## Heusler Rh2MnSn [Fm-3m]
PBE0 results
lattice constant a: 6.259 Å
measured: a = 6.252 Å (L21, 298 K)

## B2 YRh [Pm-3m]
r2SCAN results
lattice constant a: 3.417 Å
measured: a = 3.407 Å (experimental lattice constant quoted from Seipler et al.)

## Cs2CdGe3S8 [P212121]
HSEsol results
lattice constant a: 7.415 Å
lattice constant b: 12.926 Å
lattice constant c: 16.990 Å
measured: a = 7.419, b = 12.51, c = 17.084 Å (293 K, diffraction, on the paper's own axes)

## LaVO4 [P21/c]
r2SCAN results
lattice constant a: 6.721 Å
lattice constant b: 7.285 Å
lattice constant c: 8.395 Å
cell angle β: 125.71 degrees
measured: b = 7.283 Å (powder XRD at ambient pressure, on the paper's own axes)

## cubic SrF2
OFR2 results
lattice constant a: 5.758 Å
measured: a = 5.8 Å (cubic, 300 K)

## empressite (AgTe)
vdW-DF2 results
remark: it relaxed far from the starting structure
lattice constant a: 21.807 Å
lattice constant b: 9.257 Å
lattice constant c: 5.047 Å
measured: a = 20.1, b = 8.882, c = 4.614 Å (diffraction, on the paper's own axes)

## Bi2Mo2O9 [P21/c]
B3LYP results
lattice constant a: 12.126 Å
lattice constant b: 11.031 Å
lattice constant c: 17.246 Å
cell angle β: 134.66 degrees

## alpha-Dy2S3
LAK results
lattice constant a: 7.406 Å
lattice constant b: 3.903 Å
lattice constant c: 15.338 Å
measured: a = 10.609, b = 3.864, c = 10.429 Å (diffraction, on the paper's own axes)

## ZnCo2O4 [Fd-3m]
HSEsol results
lattice constant a: 7.978 Å
measured: a = 8.047 Å (spinel)

## Heusler Co2FeSi
r2SCAN0 results
lattice constant a: 5.594 Å
measured: a = 5.64 Å (298 K)

## K2SO4 [Pnma]
vdW-DF-cx results
lattice constant a: 7.488 Å
lattice constant b: 5.755 Å
lattice constant c: 10.078 Å
measured: a = 7.422, b = 5.723, c = 9.998 Å (15 K, diffraction, on the paper's own axes)

## Na2Mg(CO3)2 [R-3]
r2SCAN results
lattice constant a: 4.929 Å
lattice constant c: 16.250 Å
measured: a = 4.942, c = 16.406 Å (diffraction)